DFT results

[PBEsol] delta-tungsten carbide (remark: without LO-TO splitting): highest phonon wavenumber at q = 0 (without LO–TO splitting) = 620 cm^-1
[SevenNet-0 (machine-learned potential)] In3GaN3As [P3m1] (remark: doubtful: it relaxed to a cell whose proportions differ from the given one's by over 8%): lowest optical-branch frequency at the BZ center (negative for an imaginary mode) = 30.95 cm^-1
[PBE] hcp magnesium, (10-10) in-plane biaxial strain of -1.5% (remark: without LO-TO splitting): highest phonon wavenumber at q = 0 (without LO–TO splitting) = 258 cm^-1 [experimental value: unstrained Mg (hcp, P63/mmc): highest zone-centre phonon 7.23 THz (290 K, Γ3+ mode, from force-constant fit to measured phonon data)]
[MACE-MPA-0+D3(BJ) (machine-learned potential)] CdZrO3 (cadmium zirconate) [R3c], (10-10) in-plane biaxial strain of +0.5%: energy relative to the unstrained structure = 0.450 meV/atom, direction-averaged in-plane stress σip (positive for tension) = 1.090 GPa
[LDA] NbW3S8 [P-6m2], (0001) in-plane biaxial strain of -1%: electronic density of states near the Fermi level (within about 0.4 eV) = 0.186 states/eV per atom, energy relative to the unstrained structure = 3.442 meV/atom, direction-averaged in-plane stress σip (positive for tension) = -3.219 GPa
[PBEsol] KNa2AgO2 [I4mm] (remark: without LO-TO splitting): highest phonon wavenumber at q = 0 (without LO–TO splitting) = 533 cm^-1
[LDA] Ca3P2 (calcium phosphide) [P-3m1], under uniaxial strain of +1% in the [11-20] direction: computed Eg = 0.7 eV
[MACE-MPA-0 (machine-learned potential)] Cu2O (cuprous oxide) [Pn-3m]: VRH shear modulus G = 8.60 GPa, E_VRH = 25.18 GPa, elastic constant C11 = 130.9 GPa, elastic constant C12 = 107.3 GPa, elastic constant C44 = 6.95 GPa, isotropic Poisson ratio (VRH) = 0.464 [experimental value: shear modulus 10.3 GPa (single crystal, ultrasonic), Young's modulus 30.12 GPa (cuprite), C11 126.1 GPa (cuprite, 293 K), C12 105 GPa (cuprite, simple cubic, quoted earlier experiment), C44 12.1 GPa (pulse-echo), Poisson's ratio 0.453 (Cu2O type, 293 K, Hill average from single-crystal elastic constants, ultrasonic pulse)]
[PBE] Ba3Zr2S4Te3 [I4mm], at 4 GPa: volumetric change = -8.447 %
[r2SCAN] GeSSe, 2D sheet, +2% in-plane biaxial strain: energy relative to the unstrained structure = 8.471 meV/atom, mean in-plane stress (σxx + σyy)/2 (negative in compression) = 2.108 N/m
[PBE+SOC] rock-salt BaS [Fm-3m]: V/N = 34 Å³/atom [experimental value: volume 32.58 Å³/atom (diffraction)]
[r2SCAN] ordered Ge0.5Sn0.5O2 [P312]: E_form = -1.6 eV atom⁻¹
[r2SCAN+D3(BJ)-ATM] HgO (mercuric oxide) [P3221], under uniaxial strain of +0.75% in the [1-100] direction: lowest optical-branch frequency at the BZ center (negative for an imaginary mode) = 39.17 cm^-1, relative permittivity εr (electronic contribution, averaged over directions) = 5.476, direction-averaged n(0) = 2.340 [experimental value: unstrained HgO (phase not stated): refractive index 2.37 (at 589 nm, lower of two listed values)]
[rigid-ion Morse (force field)] Ba2TiSnO6 [Amm2] (remark: doubtful): V/N = 13 Å³/atom
[r2SCAN] TaW2N3 [I4/mmm], cell parameters taken from TaNb2N3: average nearest-neighbor distance = 2.124 Å, average distance from the W site to its 6 nearest neighbors = 2.245 Å
[PBE] CaY6Li [P-6m2]: K0 = 31 GPa